{"compound": "ZrSnSe3", "space_group": "Pnma", "method": "the study of doping limits (r²SCAN, against HSE06's band edges)", "n-type doping limit below the conduction band minimum [eV]": -0.12}
{"compound": "Ti2CN(10-14) surface", "space_group": "R-3m", "method": "RPBE", "remark": "on (10−14), next to C and Ti", "RPBE dissociative adsorption energy of N2 (adjacent fragments) [eV]": 0.87}
{"compound": "Y2AsO", "space_group": "Pmmn", "method": "DFT-r2SCAN", "density [g/cm^3]": 5.32, "energy above the lowest-energy combination of other phases [meV per atom]": 44, "E_coh per atom [eV atom⁻¹]": 5.96, "DOS at the Fermi level [per eV per atom]": 0.33}
{"compound": "Hg3TeSe2", "space_group": "Imm2", "method": "DFT-r2SCAN", "modulus of rigidity (G) [GPa]": 14, "tensile modulus [GPa]": 37}
{"compound": "Ta11VN12", "space_group": "R32", "method": "DFT (LDA)", "bulk modulus K [GPa]": 379}
{"compound": "GaCr8Ti7F48", "space_group": "I4/mmm", "method": "r²SCAN+U", "density [g/cm^3]": 2.97, "energy above the lowest-energy combination of other phases [meV per atom]": 83, "DOS at the Fermi level [per eV per atom]": 0.21}
{"compound": "cubic BaZrO3", "method": "DFT-HSE06", "calculated minimum direct band gap [eV]": 4.98, "expt.": "smallest direct gap = 4.86 eV (cubic perovskite, UV-visible transmittance)"}
{"compound": "Au4SnP10", "space_group": "R3m", "method": "DFT-r2SCAN", "cell volume per atom [Å^3/atom]": 19.6}
{"compound": "ordered CdSe0.2S0.8", "space_group": "R3m", "method": "the study of doping limits (r²SCAN+rVV10, against HSE06's band edges)", "n-type doping limit below the conduction band minimum [eV]": -0.73, "p-type doping limit relative to the valence band maximum [eV]": -0.21, "minimum of the electron and hole doping limits [eV]": -0.73}
{"compound": "InSbO2", "space_group": "P6_3/mmc", "method": "DFT-r2SCAN", "cell volume per atom [Å^3/atom]": 16.0}
{"compound": "In5Sn2Bi5(101) surface", "space_group": "C2/m", "method": "r²SCAN+rVV10", "E_surf [J m-2]": 0.45}
{"compound": "CsK4Bi4(100) surface", "space_group": "C2/m", "method": "r²SCAN+rVV10", "remark": "perhaps lowered by a distortion", "E_surf [J m-2]": 0.29}
{"compound": "AgRuTe4", "space_group": "P2/m", "method": "DFT-r2SCAN", "formation energy [eV atom⁻¹]": -0.12}
{"compound": "LaNi6Ge4(30-31) surface", "space_group": "P-6m2", "system": "spin polarization neglected", "method": "DFT-r2SCAN", "E_surf [J m-2]": 1.38}
{"compound": "Sc4CSe3", "space_group": "R-3m", "method": "DFT-r2SCAN", "magnetic moment per atom [μB/atom]": 0.00}
{"compound": "ordered Hf0.5Zr0.5O2", "space_group": "P2_1/c", "method": "r²SCAN+rVV10", "density [g/cm^3]": 7.31, "energy above the lowest-energy combination of other phases [meV per atom]": 65, "E_coh per atom [eV atom⁻¹]": 7.78}